Simulation summary

Compound & Symmetry & lab value & Method & Result \\
\hline
KRbRuSe2Cl4 & I-4m2, No. 119 & - & r²SCAN & ρ_calc 3.633 g/cc; nearest-neighbor distance averaged over all atoms 2.604 Å; cell length a 7.534 Å; c 8.460 Å; mean distance between the Se site and its first-shell neighbors 2.286 Å \\
TaSiC2 & P63mc, No. 186 & - & r²SCAN & ρ_calc 7.883 g/cc; nearest-neighbor distance averaged over all atoms 1.959 Å; cell length a 3.202 Å; c 11.06 Å; mean distance between the tantalum site and the 4 closest atoms 2.074 Å \\
CaAg5 & F-43m, No. 216 & - & r²SCAN & ρ_calc 8.061 g/cc; nearest-neighbor distance averaged over all atoms 2.916 Å; cell length a 7.816 Å; mean bond length at the Ag site for 6-fold coordination 2.858 Å \\
MgAgInTe3 & Cm & - & HSE & ρ_calc 5.108 g/cc; nearest-neighbor distance averaged over all atoms 2.783 Å; cell length a 15.18 Å; lattice parameter b 4.582 Å; c 6.511 Å; conventional unit-cell parameter β 115.3 ° \\
HfVC & Pmn21, No. 31 & - & r²SCAN & ρ_calc 9.940 g/cc; nearest-neighbor distance averaged over all atoms 2.103 Å; cell length a 3.116 Å; lattice parameter b 5.191 Å; c 4.988 Å; mean distance between the vanadium site and the 3 closest atoms 2.034 Å \\
MgHgSn2P4 & I-4 & - & r²SCAN & ρ_calc 4.827 g/cc; nearest-neighbor distance averaged over all atoms 2.531 Å; cell length a 5.910 Å; c 11.55 Å; mean distance between the tin site and the 4 closest atoms 2.523 Å \\
Ti3S2O4 & C2/m, No. 12 & - & r2SCAN+D3(BJ) & ρ_calc 3.300 g/cc; nearest-neighbor distance averaged over all atoms 2.059 Å; cell length a 5.404 Å; lattice parameter b 9.286 Å; c 5.547 Å; conventional unit-cell parameter β 100.8 ° \\
Cu2HgGeSTe2Se & Cm, No. 8 & - & r²SCAN & ρ_calc 6.358 g/cc; nearest-neighbor distance averaged over all atoms 2.430 Å; cell length a 8.375 Å; lattice parameter b 8.432 Å; c 7.030 Å; conventional unit-cell parameter β 126.2 ° \\
Li2TeI4Br2 & C2 & - & HSE06+D3 & ρ_calc 4.379 g/cc; nearest-neighbor distance averaged over all atoms 2.794 Å; cell length a 7.132 Å; lattice parameter b 12.30 Å; c 6.994 Å; conventional unit-cell parameter β 91.07 ° \\
K2NaAu3C6 & C2/m & - & r²SCAN & ρ_calc 4.859 g/cc; nearest-neighbor distance averaged over all atoms 1.834 Å; cell length a 11.78 Å; lattice parameter b 5.847 Å; c 7.797 Å; conventional unit-cell parameter β 103.4 ° \\
VMoN2 & Pnnm & - & GGA-PBEsol & ρ_calc 7.947 g/cc; nearest-neighbor distance averaged over all atoms 2.088 Å; cell length a 4.811 Å; lattice parameter b 5.463 Å; c 2.781 Å; mean distance between the vanadium site and the 6 closest atoms 2.101 Å \\
KRbNa2S2 & P4mm, No. 99 & - & HSE & ρ_calc 2.397 g/cc; nearest-neighbor distance averaged over all atoms 2.970 Å; cell length a 4.651 Å; c 7.514 Å; mean distance between the potassium site and the 9 closest atoms 3.465 Å \\
delafossite PdCoO2 & - & a = 2.83, c = 17.73 Å (3R delafossite, 300 K) & r²SCAN & ρ_calc 7.979 g/cc; nearest-neighbor distance averaged over all atoms 1.922 Å; cell length a 2.830 Å \\
In2AlSb3 & I-4m2, No. 119 & - & GGA-PBEsol & ρ_calc 5.256 g/cc; nearest-neighbor distance averaged over all atoms 2.751 Å; cell length a 4.525 Å; c 19.19 Å; mean distance between the aluminum site and the 4 closest atoms 2.696 Å \\
BaLu2Ag3 & P4/mmm, No. 123 & - & r²SCAN & ρ_calc 8.884 g/cc; nearest-neighbor distance averaged over all atoms 3.102 Å; cell length a 3.676 Å; c 11.22 Å; mean distance between the lutetium site and the 14 closest atoms 3.313 Å \\
Sr6SiGeO2 & Imm2, No. 44 & - & HSE & ρ_calc 4.265 g/cc; nearest-neighbor distance averaged over all atoms 2.671 Å; cell length a 7.113 Å; lattice parameter b 10.08 Å; c 7.149 Å; mean bond length at the Si site for 12-fold coordination 3.574 Å \\